crystal & space group & case & method & volume [Å3/atom] & experiment \\
\hline
cubic WMnFeGa & P-43m, no. 215 & - & AM05 & 12.2 & - \\
tetragonal LaBi & P4/mmm, no. 123 & at p = 3 GPa & TM & 29.8 & - \\
tetragonal TeO2Br2 & P4/mmm, no. 123 & - & DFT-PBEsol & 24.0 & - \\
Lu2Mo2C3 & C2/m & +0.75% biaxial strain in the (001) plane & PET-OMat-S (machine-learned potential) & 14.3 & - \\
tetragonal Pb2ZnGe2O7 & P-42_1m, no. 113 & - & DFT-r2SCAN & 15.3 & - \\
tetragonal Hf5Mn4Fe & P4/mmm, no. 123 & - & DFT-PBEsol & 15.1 & - \\
tetragonal Nb7Mn & I4/mmm, no. 139 & - & DFT-r2SCAN & 17.0 & - \\
tetragonal Mg4Bi2O & I4/mmm, no. 139 & - & DFT-PBEsol & 20.2 & - \\
trigonal RhCo5Ni4 & P3m1, no. 156 & - & DFT-r2SCAN & 11.1 & - \\
cubic BaSrHgGe & F-43m, no. 216 & - & BEEF-vdW & 33.4 & - \\
Zr3IrPdIn3 & P-6 & - & DFT-r2SCAN & 20.4 & - \\
C3H5N9 & P-1 & +2% biaxial strain in the (001) plane & PET-OMat-S+D3(BJ) (machine-learned potential) & 10.2 & unstrained C3H5N9 (P-1): volume = 9.92 Å³/atom (150 K, diffraction) \\
hexagonal W4MoN5 & P-6m2, no. 187 & (11-20)-plane biaxial strain: -1.5% & PET-OMat-S (machine-learned potential) & 10.2 & - \\
cubic N & Pa-3, no. 205 & - & DFT (LDA) & 16.7 & - \\
K2SeCl4I2 & I4/mmm & - & PET-OMat-S (machine-learned potential) & 34.1 & - \\
8H-ZnS & - & initially P63mc & DFT-HSE06 & 19.9 & volume = 19.71 Å³/atom (8-layer polytype, diffraction) \\
NbSn2Te3SSe2 & Cm & - & HSE06+D3(BJ) & 26.6 & - \\
PrFeSi & P4/nmm & - & DFT-PBEsol & 17.0 & - \\
half-Heusler TiPtGe & F-43m, no. 216 & (110)-plane biaxial strain: +2.4% & WC & 17.8 & - \\
W2IrPt & Pmmm & - & MACE-MPA-0 (machine-learned potential) & 15.3 & - \\
tetragonal RuPt2Ni2Si5 & P4mm, no. 99 & - & DFT-PBEsol & 12.6 & - \\
orthorhombic Sc4N2Te3 & Pnma, no. 62 & under uniaxial strain of +3% in the [100] direction & DFT-HSE06 & 22.8 & - \\
GdBiSO2 & Cm & - & DFT-PBEsol & 19.8 & - \\
orthorhombic CrFeH & Pmma, no. 51 & - & rVV10 & 8.0 & - \\